crystal	space group	system	functional	volume [Å3/atom]	lab value
Ta5Ni	C2/m	-	DFT (PBEsol)	16.5	-
Ga3N2As	P3m1	+2% biaxial strain in the (10-10) plane	HSEsol	14.7	-
As4Se3O4	Amm2	-	HSE03	16.8	-
LaNaOSe	P4/nmm	-	hybrid DFT (HSE06)	21.2	-
Sr2CuSi	Amm2	-	DFT (r2SCAN)	28.1	-
Hf3SSe5	P31m	-	HSE06+D3	25.1	-
Ge5Si3	Pm	-	DFT (r2SCAN)	21.7	-
Ir2Si3	P-3m1	-	DFT-LDA	14.4	-
Sr6Bi3IBr2	C2/m	-	DFT (PBEsol)	37.4	-
AgMgInSe3	Cm	-	DFT (PBEsol)	26.9	-
Li4CaN2	I41/amd	-	PBEsol+D3	12.6	-
beta-cristobalite SiO2	I-42d	-0.8% biaxial strain in the (001) plane	non-SCC DFTB (tight binding)	13.9	unstrained SiO2 (P3221): volume 12.57 Å³/atom (diffraction)
Ge3Si	C2/m	-	PET-OMAD-S (machine-learned potential)	22.0	-
B33 HfPt	Cmcm	-	PET-OMat-S (machine-learned potential)	18.9	HfPt (Pm-3m): volume 16.85 Å³/atom (diffraction)
copper indium selenide	R3m	-	DFT-LDA	23.2	CuInSe2 (I-42d): volume 24.30 Å³/atom (293 K, diffraction)
Mo2Si	I4/mcm	-	DFT (PBEsol)	14.2	-
Ge2BiSbSe5	Cm	-	DFT (PBEsol)	25.8	-
Cs2ZnO2	I4/mmm	-	PBEsol+D3(BJ)	23.9	-
AgZn2AlTe4	I-42m	-	optPBE-vdW	30.9	-
Sn3Si5GeC3	Cm	-	DFT (r2SCAN)	18.3	-
FrRb2I2Br	Cm	-	PET-MAD-S 1.6 (machine-learned potential)	51.4	-
Al2PAs	R-3m	-	DFT (r2SCAN)	17.1	-
SrCaCdAsSb	Cmc21	-2% uniaxial strain along [100]	DFT (r2SCAN)	29.4	-
Ba4AsSe2I	P2/m	-	rev-vdW-DF2	39.3	-